## Sc2GeSe4 (Fd-3m)
r2SCAN results
volume: 25.9 Å³ per atom

## RuIrNi2Al4 (Pmm2), +2.25% biaxial strain in the (001) plane
r2SCAN results
lattice constant a: 3.049 Å
lattice constant b: 4.205 Å
lattice constant c: 8.082 Å
density: 8.310 g/cm³
mean distance to the nearest neighbour: 2.497 Å
shortest distance from Ir to its first shell of neighbours: 2.530 Å

## MgV5O12 (C2), +1% uniaxial strain along [100]
HSE06 results
largest spin moment on one atom: 2.177 μB
energy relative to the unstrained cell: 0.333 meV/atom
uniaxial stress, positive in tension: 0.778 GPa

## Nb5CN4 (R-3m), at 5 GPa
LDA results
density of states within about 0.2 eV of the Fermi level: 0.416 states/eV per atom

## C5Cl3MnO5Sn (P21/c), -1% biaxial strain in the (001) plane
r2SCAN+rVV10 results
lattice constant a: 13.66 Å
lattice constant b: 12.80 Å
lattice constant c: 12.86 Å
density: 2.505 g/cm³
mean distance to the nearest neighbour: 1.506 Å
shortest distance from Mn to its first shell of neighbours: 1.818 Å
measured: C5Cl3MnO5Sn (P21/c): a = 14.1, b = 13.38, c = 13.27 Å (crystal structure determination, on the paper's own axes)

## Pt4GeTe5 (R-3m)
HSE06 results
volume: 21.7 Å³ per atom

## Ga3Al2P2Sb3 (I-4m2)
BLYP results
computed smallest direct gap: 0.278 eV

## Nb4Pt3Rh (Pmmm)
r2SCAN+rVV10 results
energy of formation: -0.67 eV per atom

## CaPtPdGe2 (I-4m2)
SCAN+rVV10 results
density of states within about 0.2 eV of the Fermi level: 0.485 states/eV per atom

## Cd3Y4Fe2 (P2/m), spins ferromagnetic
PBEsol results
net moment: 0.27 μB per atom

## MgNb3Ir2NiIn2 (Amm2)
r2SCAN results
density of states within about 0.2 eV of the Fermi level: 0.470 states/eV per atom
shear modulus (Hill average): 75.13 GPa
Young's modulus (Hill average): 197.8 GPa
Poisson's ratio (Hill average): 0.317
longitudinal speed of sound in a polycrystal: 5.084 km/s
transverse speed of sound in a polycrystal: 2.634 km/s

## CV2 (P-3m1), +1.2% uniaxial strain along [0001]
HISS results
computed band gap: 0.00 eV
measured: unstrained VC0.5 (alloy, orthorhombic, Pbcn): band gap 0 eV (a metal, no gap)